CoSb2Te5 [P-1] by r²SCAN+rVV10 => volume 29.7 A^3/atom
Cr2TiNb16VO14 [P4/mmm] by GGA-PBEsol => volume 12.4 A^3/atom
KNaNb2O4 [P-3m1] by r²SCAN+rVV10 => volume 11.6 A^3/atom
Zr3O [P6322] by r²SCAN => volume 18.0 A^3/atom; vs experiment: Zr3O (R-3c): volume = 17.83 Å³/atom (diffraction)